## LaCuO2 (P63/mmc, no. 194)
TM results
average volume per atom: 18.0 A^3/atom
measured: LaCuO2 (R-3m): volume 18.10 Å³/atom (diffraction)

## Li2TiF6 (P-31m, no. 162)
HSE results
calculated bandgap energy: 6.99 eV

## Ba2HfPdO6 (Fm-3m, no. 225)
GGA-PBEsol results
remark: doubtful
electron band mass: 0.42 m_e

## K2NiF4-type Rb2ZnF4 (I4/mmm)
N12-SX results
calculated bandgap energy: 6.49 eV

## delafossite CuGaO2 (R-3m), at 5 GPa
PBEsol+D3 results
average volume per atom: 10.6 A^3/atom
measured: CuGaO2 (R-3m) at ambient pressure: volume 11.32 Å³/atom (diffraction)

## Li2AcBSe4 (I-42m, no. 121)
GGA-PBEsol results
average volume per atom: 21.1 A^3/atom

## Ba2LaSbO6 (Fm-3m, no. 225)
SCAN+rVV10 results
heat of formation: -2.99 eV atom⁻¹

## BaAg2SiS4 (I222, no. 23)
SCAN results
electron band mass: 0.28 m_e

## AgTaCu2 (P-6m2, no. 187)
GGA-PBEsol results
heat of formation: 0.19 eV atom⁻¹

## BaSnF4 (Amm2), on the lattice of BaGeF4
r²SCAN+rVV10 results
calculated smallest valence-to-conduction band gap at the same k-point: 4.441 eV

## α-V2O5 (Pmmn, no. 59)
HSE results
remark: doubtful: it relaxed to a cell whose proportions differ from the given one's by over 8%
lowest zone-centre optic mode frequency (negative when imaginary): 55.17 cm⁻¹

## CdZnSi2Sb4 (I-4, no. 82)
r²SCAN results
hole eff. mass (directional harmonic avg.): 0.111 m_e

## Ti2HfCN2 (Imm2, no. 44)
GGA-PBEsol results
remark: without LO-TO splitting
highest-frequency Γ mode without LO–TO splitting: 664 cm⁻¹

## GdIr2Ga2 (I4/mmm), -1% uniaxial strain along [001]
HSE results
lowest zone-centre optic mode frequency (negative when imaginary): 84.05 cm⁻¹

## MgMnSn (P4/nmm, no. 129)
r²SCAN results
mean density of states in a window of roughly ±0.4 eV centred on E_F: 0.363 states/eV per atom
highest Γ-point phonon frequency of the simulation cell: 244.2 cm⁻¹
max. atomic spin moment m_s: 3.984 μ_B

## YAl2B2N5 (Imm2, no. 44)
HSE results
calculated bandgap energy: 2.06 eV

## GaScIn2N4 (Cm, no. 8)
GGA-PBEsol results
calculated smallest valence-to-conduction band gap at the same k-point: 1.552 eV

## Zr2VN3 (C2/m, no. 12)
PBEsol+DMFT results
largest long-lived d-shell local moment in the paramagnetic state: 2.054 μ_B
largest unscreened (instantaneous) d-shell local moment: 2.482 μ_B

## Pd3LiAg2O6 (P2/m, no. 10)
r²SCAN results
lowest zone-centre optic mode frequency (negative when imaginary): 100.6 cm⁻¹

## MgY2SiN4 (I-42m)
DFT-LDA results
electron band mass: 0.30 m_e

## CaBiS2Br (C2/m, no. 12)
HSE06+D3(BJ) results
calculated smallest valence-to-conduction band gap at the same k-point: 2.995 eV

## Co4Ni2AlIn5 (I4/mmm, no. 139)
r²SCAN results
unit-cell edge length a: 4.229 Å
c: 19.19 Å
mass density: 9.233 g/cc
average distance from each atom to its closest neighbor: 2.627 Å

## NaRhO2 (R3m)
HSE results
calculated smallest valence-to-conduction band gap at the same k-point: 3.252 eV
measured: NaRhO2 (R-3m): band gap 1.8 eV (298 K, UV-vis diffuse reflectance)

## RbAgPtF6 (P312, no. 149)
r²SCAN results
remark: without LO-TO splitting
highest-frequency Γ mode without LO–TO splitting: 579 cm⁻¹